DFT results

| formula | symmetry | system | theory | calculated electronic band gap [eV] | expt. |
|---|---|---|---|---|---|
| AlAsO4 | I-4 | - | PBE0@PBE | 7.16 | - |
| WMoS2Se2 | P-6m2 | -4.5% biaxial strain in the (0001) plane | DFT (LDA) | 0.72 | WMoS2Se2 (alloy, P63/mmc): optical gap = 1.74 eV (nanostructure, UV-Vis absorbance) |